First-principles data

We ran DFT-r2SCAN on a (010) slab of orthorhombic NbSi [Cmcm] and found that its work function is 4.6 eV.

When triclinic GeSi<sub>7</sub>Ti<sub>8</sub> [P-1] is calculated with r2SCAN, quasi-harmonic to first order, the α<sub>V</sub>/3 at 300 K (r2SCAN) is 8.2 ppm/K, the mean α<sub>L</sub> (r²SCAN, 300–1000 K) is 9.33 ppm/K, the Grüneisen γ (300 K, r²SCAN) is 1.53 and the (∂P/∂T)_V at 300 K (r2SCAN) is 3.65 MPa/K.

When a (312) slab of tetragonal Hf<sub>2</sub>Si (dihafnium silicide) [I4/mcm] is calculated with DFT-r2SCAN, the work function is 3.8 eV.

When TiSn3O8 [Immm] is calculated with Meep, on r2SCAN with the gap of HSE06, the wire-grid PER at 248 nm is 10.3 dB and the WGP transmittance at 248 nm is 67 %.

When a (10-13) slab of hexagonal BaGaGe [P6<sub>3</sub>/mmc] is calculated with r2SCAN+rVV10, the work function is 3.1 eV.

We ran r2SCAN+U on monoclinic Ag<sub>3</sub>FeO<sub>8</sub>V<sub>2</sub> [C2/c] and found that its shear modulus G is 22 GPa and its Young's modulus of elasticity is 61 GPa.

We ran DFT-HSE06 on rhombohedral Ba<sub>2</sub>BiLuO<sub>6</sub> [R-3] and found that its computed energy gap is 3.4 eV.

Experiment gives CoFe2Ga (Fm-3m) a volume of 11.99 Å³/atom (diffraction). We ran OFR2 on cubic CoFe<sub>2</sub>Ga [F-43m] and found that its volume is 11 A^3/atom.

We ran r2SCAN with independent particles and HSE06's gap on orthorhombic AgPS [Pnma] (gap: HSE06, wavelength: 589, thickness: 500) and found that its polarization anisotropy of the absorption onset is 0.79 eV, its absorption coefficient at 589 nm is 2.71 per μm, its theoretical maximum solar cell efficiency for a film 500 nm thick is 21.8 % and its ε<sub>∞</sub> (IPA) is 8.36.

When orthorhombic SmCrO<sub>3</sub> (samarium chromite) [Pnma] (temperature: 300, mass of: Sm, mass: 45.0) is calculated with Boltzmann equation in r2SCAN+U, with Sm's mass set to 45 (remark: without scattering by spins), the Tr(κ<sub>ph</sub>)/3 at T = 300 K from the phonon Boltzmann equation at the r2SCAN+U level, with one atomic species assigned a different mass is 11.24 W m-1 K-1, the largest principal value of the r2SCAN+U BTE lattice thermal conductivity tensor at 300 K after mass substitution on one element is 11.67 W m-1 K-1, the smallest principal value of the lattice thermal conductivity tensor at 300 K from the Boltzmann transport equation with r²SCAN+U and a modified mass for one element is 10.58 W m-1 K-1, the ratio of κ<sub>ph</sub> in the most conductive direction to that in the least conductive at 300 K with one element assigned a different mass (BTE, r2SCAN with Hubbard U) is 1.10, the average isotopically pure lattice thermal conductivity at 300 K (BTE, r2SCAN+U, atomic mass of one element modified) is 11.35 W m-1 K-1 and the κ<sub>L</sub> along a at 300 K (r2SCAN+U BTE, one element's mass changed) is 10.58 W m-1 K-1.

When a (110) slab of cubic AuGaSr [P2<sub>1</sub>3] is calculated with DFT-r2SCAN, the surface energy γ is 0.8 J/m2.

We ran DFT-HSE06 on orthorhombic Cu<sub>2</sub>GeS<sub>2</sub>Se [Imm2] and found that its computed energy gap is 0.7 eV.

When a (10-12) slab of trigonal KScMo<sub>2</sub>O<sub>8</sub> (potassium scandium molybdate) [P-3m1] is calculated with r2SCAN+rVV10, the surface energy γ is 0.4 J/m2.

We ran DFT-r2SCAN on ScHf5Si4 [P4/m] and found that its largest atomic magnetic moment is 0.16 μB, its spontaneous magnetization is 0.05 T and its modulus of the electron spin polarization P(E<sub>F</sub>) is 1 %.

We ran Boltzmann equation in PET-OMat, on a structure that the potential relaxed and DFT didn't on tetragonal NdVO<sub>4</sub> (neodymium vanadate) [I4<sub>1</sub>/amd] (temperature: 300) and found that its directionally averaged lattice contribution to the thermal conductivity at 300 K (MLFF + BTE) is 7.12 W m-1 K-1, its κ<sub>L</sub> along the highest-κ<sub>L</sub> direction (BTE, MLIP, 300 K) is 9.67 W m-1 K-1, its κ<sub>L</sub> along the lowest-κ direction at 300 K (MLIP, BTE) is 5.84 W m-1 K-1, its lattice thermal conductivity anisotropy ratio κ<sub>max</sub>/κ<sub>min</sub> at 300 K (BTE, machine-learned potential) is 1.66, its isotropic average of κ<sub>l</sub> at 300 K in the absence of isotopic disorder (MLFF-based Boltzmann transport calculation) is 7.17 W m-1 K-1 and its average phonon linewidth-to-frequency ratio at 300 K from the Boltzmann transport equation with a machine-learned interatomic potential is 2.10 %.

When triclinic Ca<sub>5</sub>Mo<sub>2</sub>N<sub>7</sub> [P-1] is calculated with DFT-r2SCAN, the ε<sub>∞</sub> is 5.51, the lowest Γ-point optical vibrational wavenumber is 90 1/cm, the frequency of the highest optical mode at the Γ point (LO–TO splitting included) is 903 1/cm, the frequency of the softest polar mode is 95 1/cm and the birefringence Δn at zero frequency is 0.666.